* orthorhombic LaFeO3 (Pnma): PBEsol DOS near E_F (about ±0.4 eV) 0.545 states/eV per atom, spin polarization near the Fermi level -64.20 %, largest atomic spin magnetic moment 2.450 μ_B; vs experiment: ordered moment 3.9 μB (orthorhombic perovskite, for Fe)
* GaSbTa6 (#200), tantalum-site molybdenum, 1 in 24: r²SCAN DOS near E_F (about ±0.4 eV) 0.891 states/eV per atom